r2SCAN predicts that TiWO5 (I4mm, No. 107) has a formation energy from the elements of -2.6 eV/atom.
HSE06@PBE gives Zn6S2Se3Te (P3m1, No. 156) a calculated lowest direct band-gap energy E_dir of 1.173 eV.
r2SCAN predicts that CdHgZnS3 (P3m1, No. 156) (+2% biaxial strain in the (0001) plane) has a volume per atom of 24 Å³/atom.
PBE gives YSc2N3 (P-3m1) (-0.8% biaxial strain in the (0001) plane) a lattice parameter a of 3.264 Å, a cell length c of 8.082 Å, a density of 4.918 g cm⁻³, an average nearest-neighbour interatomic distance of 2.301 Å, a shortest bond length from N to its first coordination sphere of 2.284 Å and a maximum first-shell bond length around nitrogen of 2.380 Å.
PBE gives ordered Ga0.5Al0.5P (Cm, No. 8) (+3% biaxial strain in the (010) plane, other dimensions held) an average nearest-neighbour interatomic distance of 2.417 Å, a shortest bond length from Ga to its first coordination sphere of 2.420 Å and a maximum first-shell bond length around gallium of 2.461 Å.
PBE predicts that ordered Ge0.625Sn0.375 (P3m1, No. 156) (-3.6% uniaxial strain along [0001]) has a lattice parameter a of 4.338 Å, a cell length c of 13.61 Å, a density of 5.386 g cm⁻³, an average nearest-neighbour interatomic distance of 2.550 Å, a shortest bond length from Sn to its first coordination sphere of 2.622 Å and a maximum first-shell bond length around tin of 2.817 Å.
r2SCAN+rVV10 gives NbWSe3Te (P3m1, No. 156) (-1.5% biaxial strain in the (0001) plane) a density of states N(E) averaged over approximately EF ± 0.2 eV of 0.626 states/eV per atom, a strain energy Es of 6.596 meV atom⁻¹ and a mean in-plane stress σ∥ (positive = tensile) of -3.011 GPa.
rVV10 gives Ti3NbO8 (P2/m, No. 10) (-3% biaxial strain in the (100) plane) a strain energy Es of 15.78 meV atom⁻¹ and a mean in-plane stress σ∥ (positive = tensile) of -8.143 GPa.
PBEsol predicts that InGaScAlO6 (R3, No. 146) has a calculated lowest direct band-gap energy E_dir of 3.137 eV.
PBEsol gives MgCo4O5 (I-4m2, No. 119) a volume per atom of 11 Å³/atom.
MACE-MPA-0 (machine-learned potential) predicts that MgCuZn2O4 (Cm) has a volume per atom of 12 Å³/atom.
r2SCAN predicts that TaP (P-6m2, No. 187) has a volume per atom of 16 Å³/atom.
PBE predicts that SnGeSe2 (P4/mmm) has a volume per atom of 25 Å³/atom.
PBEsol predicts that a 2D sheet of As2Se3 has an ionization potential (IP) of 5.1 eV.
When BaFeO3 (cubic perovskite, Pm-3m) is measured, the saturation moment per atom is 0.7 μB (powder, in a saturating field, magnetisation). PBEsol predicts that BaFeO3 (Pm-3m, No. 221) (spins alternating (001) planes) has a magnetization M of 0.0 μ_B/atom.
PBE gives NiP (P63/mmc, No. 194) a lowest q = 0 optical phonon frequency ν_opt (minus sign if imaginary) of 101.3 cm-1.
PBE gives Au2CuInSn (P3m1, No. 156) (-1.5% biaxial strain in the (11-20) plane) a calculated energy band gap of 0.0 eV.
MACE-MPA-0 (machine-learned potential) predicts that PtRu2 (I4/mmm, No. 139) has a volume per atom of 15 Å³/atom.
PBE+D3(BJ) predicts that ordered MnSe0.25Te0.75 (P4mm, No. 99) (on the lattice of Fe4SeTe3) has an average nearest-neighbour interatomic distance of 2.480 Å and a Mn-site bond length averaged over the 8 nearest neighbours of 2.519 Å.
r2SCAN predicts that ZrWSi2 (Pmmm) (remark: doubtful: it includes the strain energy of another functional's geometry) has a formation energy from the elements of -0.1 eV/atom.
PBE predicts that ReMn5Pt2 (P4/mmm, No. 123) (-3% biaxial strain in the (001) plane) has a lattice parameter a of 3.662 Å, a cell length c of 7.532 Å, a density of 13.99 g cm⁻³, an average nearest-neighbour interatomic distance of 2.589 Å, a shortest bond length from Pt to its first coordination sphere of 2.589 Å and a maximum first-shell bond length around platinum of 2.634 Å.
PBE gives Hf4CN3 (C2/m) a shortest bond length from C to its first coordination sphere of 2.260 Å and a maximum first-shell bond length around carbon of 2.267 Å.
PBE+D3(BJ) gives 1T-HfSe2 (P-3m1, No. 164) a lowest q = 0 optical phonon frequency ν_opt (minus sign if imaginary) of 99.27 cm-1.
PBEsol predicts that CoVSi2 (Pmmm) has a density of states N(E) averaged over approximately EF ± 0.2 eV of 0.833 states/eV per atom and an average vF of 2.097 10⁵ m/s.
MACE-MPA-0 (machine-learned potential) predicts that Ga2AlInAsBi3 (Cm, No. 8) has a formation energy from the elements of 0.0 eV/atom.
PBE gives Pb4SnSe5 (I4/mmm, No. 139) (+1.6% uniaxial strain along [001], other dimensions held) a strain energy Es of 2.523 meV atom⁻¹ and a uniaxial stress (tension positive) of 1.674 GPa.
PBEsol predicts that CaLa2S4 (I-42d, No. 122) (+2% biaxial strain in the (001) plane) has an out-of-plane strain normal to (001) of -1.286 %.
PBEsol predicts that CuGaW2O8 (P2) (-3% biaxial strain in the (001) plane) has a strain energy Es of 17.59 meV atom⁻¹ and a mean in-plane stress σ∥ (positive = tensile) of -9.332 GPa.
r2SCAN+SOC gives TaZrTi2Si8 (Amm2, No. 38) (remark: doubtful: it includes the strain energy of another functional's geometry) a formation energy from the elements of -0.5 eV/atom.
LDA predicts that NaSr2NbS6 (Fm-3m, No. 225) (remark: doubtful: it includes the strain energy of another functional's geometry) has a formation energy from the elements of -1.2 eV/atom.
GLLB-SC predicts that SiO2 (P6222) (remark: doubtful) has a mh* (harmonic average over directions) of 3.508 mₑ.
PBE gives Lu2Ni2In (P4/mbm, No. 127) a volume per atom of 19 Å³/atom.